DFT results

crystal	symmetry	case	experimental value	functional	remark	result
α-O	#12	+1% [010] uniaxial strain	-	rVV10	doubtful: a reported test of magnetic order or of stability may not show what is said of it	magnetization M 1.00 Bohr magnetons per atom
rhombohedral Pt2PdSi4	#166	(0001) plane strained biaxially by -2.4%	-	v2-sregTM	-	mean density of states in a window of roughly ±0.2 eV centred on E_F 0.342 states/eV per atom
orthorhombic In2Ga3As2Bi3	#44	(001) plane strained biaxially by -0.75%	-	SOGGA	-	mean density of states in a window of roughly ±0.2 eV centred on E_F 0.117 states/eV per atom
tetragonal FeRuBi2O6	#123	P = 20 GPa	-	HSE12s	doubtful: the run may have ended in a false, metastable or unconverged electronic or spin state	magnetization M 0.52 Bohr magnetons per atom
Ca2TiS2Se2	I4/mmm	-	-	PET-OMat-S (machine-learned potential)	-	mean atomic volume 23.5 A^3/atom
cubic Pd6Mg2B	#225	-	-	HSE03	-	calculated bandgap energy 0.00 eV
hexagonal RbTe	#189	-	-	LC-ωPBE	-	calculated smallest direct gap 6.615 eV
trigonal PtSn2HfS8	#156	-	-	rev-vdW-DF2	-	electron effective mass m* 0.59 m0
tetragonal NbGe2	#139	-	-	r2SCAN+D3(BJ)-ATM+SOC	-	mean atomic volume 16.1 A^3/atom
monoclinic C12H32N2O9	#5	-	volume = 8.25 Å³/atom (120 K, diffraction)	optB88-vdW	-	mean atomic volume 7.7 A^3/atom
monoclinic V2PdSe6	#12	-	-	rev-vdW-DF2	-	calculated bandgap energy 0.00 eV
HfSi3C4	Amm2	Imm2 order with 42% unlike pairs	-	GW (G0W0 from r2SCAN)	-	median ħω of optical transitions 6.395 eV
monoclinic Rb2Ge2Se5	#14	fixed K2Ge2Se5 cell	-	HSE06	-	average nearest-neighbour interatomic distance 2.548 angstrom; Rb-site bond distance averaged over the first neighbor shell 3.534 angstrom
orthorhombic Mg3CdSe4	#25	-	-	HLE17	-	strong-absorption edge at α = 10 × 10⁴ cm⁻¹ 3.788 eV; 589 nm reflectivity 13.79 %; refractive index at 589 nm 2.181; extinction coefficient κ (λ = 589 nm) 0.000; refractive index at 193 nm 2.664; extinction coefficient κ (λ = 193 nm) 1.541
orthorhombic GaRhZr	#62	-	-	SevenNet-l3i5 (machine-learned potential)	without LO-TO splitting	maximum zone-center phonon frequency (no LO-TO splitting) 241 1/cm
MnFeZn4	Immm	-	-	r2SCAN	-	magnetization M 1.03 Bohr magnetons per atom